Computed values

* KUO2(BO3) in P1: r2SCAN+rVV10 (remark: without LO-TO splitting) highest phonon wavenumber at q = 0 (without LO–TO splitting) 1350 cm^-1
* niobium dioxyfluoride (NbO₂F) in Cc: r2SCAN+rVV10 volume per atom 13.7 Å^3/atom
* aluminum vanadate (AlVO₄) in C2/m: r²SCAN optical dielectric constant 4.71, lowest Γ-point optical vibrational wavenumber 137 cm^-1, highest Γ-point phonon frequency including LO–TO splitting 1077 cm^-1, mean polar phonon frequency 272 cm^-1
* GaInSeS in P-6m2: r2SCAN+rVV10 with independent particles and HSE06's gap ion-clamped dielectric constant within the independent-particle approximation (IPA) 6.90, polarization anisotropy of the absorption onset 0.99 eV, photovoltaic efficiency limit for an absorber thickness of 500 nm 25.0 %, absorption coefficient at 589 nm 2.12 per μm
* ZnLi₄TeO₆ in C2: r2SCAN, averaged at 300 K mean hole effective mass mh* 2.91 m_e
* MnLi₂Br₄ in I-4: r2SCAN+U electron effective mass for density of states calculations 0.25 m_e, minimum energy separation to the next conduction band for states near the CBM 1.38 eV, electron effective mass in the lightest direction 0.40 m_e, largest principal value of the conduction-band effective mass tensor 0.42 m_e, vertical energy gap from the conduction band edge to the next band up 1.44 eV, m*_DOS,h 3.68 m_e
* Li₂NaS in P-3m1: phonons alone in PBEsol, at 300 K electronic mean free path ℓ at room temperature 10.3 nm
* RbSiF5 in R32: r²SCAN net magnetic moment μ 0.00 μ_B/atom
* CuNdOTe in P4/nmm, temperature: 600, doping: 20: r2SCAN's bands with HSE06's correction to the gap (with spin-orbit coupling) (remark: 4f levels left out) theoretical band gap with SOC (negative for band overlap) 2.03 eV
* gallium selenide (GaSe) in C2/m: r2SCAN+D4 E_compound − E_competing phases 32 meV/atom
* YPt2 in Fd-3m: r²SCAN volume per atom 18.7 Å^3/atom; vs lab value: volume 18.12 Å³/atom (diffraction)
* K2MgGeF6 in Fm-3m: r²SCAN net magnetic moment μ 0.00 μ_B/atom
* W₃Sr₂Cs₂O₁₂ in P2₁3: r²SCAN volume per atom 22.5 Å^3/atom
* Pt₃NaB₂ in P6/mmm: r²SCAN volume per atom 13.6 Å^3/atom
* Rh4SiP in P4/mmm: r²SCAN integrated solar absorptance A_sol of an optically flat surface 34 %, localized surface plasmon resonance quality factor −ε1/ε2 at 532 nm 0.00, reflectivity at 532 nm 50 %, visible light transmittance of a film 10 nm thick 31 %, reflectivity difference ΔR between polarisations at λ = 532 nm 0 points
* CuAu-ordered copper indium sulfide in P-4m2: r2SCAN+rVV10 ΔHf -0.63 eV/atom; vs lab value: CuInS2 (I-42d): formation enthalpy -222 kJ/mol (give or take 0.034, from 902 to 1,110 K, by Knudsen-cell mass spectrometry)
* Ag₂Ba in Imma: anisotropic Eliashberg theory in PBEsol Tc (aniso. Eliashberg) 0.0 K
* LiMnSb in P-3m1: r²SCAN volume per atom 21.1 Å^3/atom
* NbS₂Br₂ in C2/m: r2SCAN+rVV10 electron effective mass for density of states calculations 1.34 m_e, electron effective mass in the lightest direction 0.79 m_e, largest principal value of the conduction-band effective mass tensor 2.78 m_e, vertical energy gap from the conduction band edge to the next band up 0.65 eV, m*_DOS,h 4.85 m_e, mh* along the lightest direction 1.35 m_e
* BiInTl in P6₃/mmc: r²SCAN ΔHf -0.03 eV/atom
* TaZrLaO₆ in P321: r2SCAN, harmonic minimum optical phonon frequency at q = 0 (r2SCAN, imaginary given as negative) 57 cm^-1, maximum Γ-point phonon frequency ω_max (r²SCAN, no non-analytic term correction) 789 cm^-1, lowest r2SCAN phonon frequency at zone-boundary points q = G/2 (negative if imaginary) 28 cm^-1, r2SCAN imaginary soft-mode frequency (most negative value, 0 if none) 0 cm^-1, maximum phonon frequency (r2SCAN) 796 cm^-1, avg. phonon freq. (DFT, r2SCAN) 340 cm^-1
* phosphorus oxynitride (PON) in Pmmn: r²SCAN mass density 3.10 g/cc, E_compound − E_competing phases 332 meV/atom, cohesive energy 4.62 eV/atom
* BeCsAs in Imma, gap: HSE06, wavelength: 589, thickness: 500: r2SCAN with independent particles and HSE06's gap ion-clamped dielectric constant within the independent-particle approximation (IPA) 5.68
* Be₂MgCl₆ in C2/m: r2SCAN+rVV10 (remark: without LO-TO splitting) highest phonon wavenumber at q = 0 (without LO–TO splitting) 625 cm^-1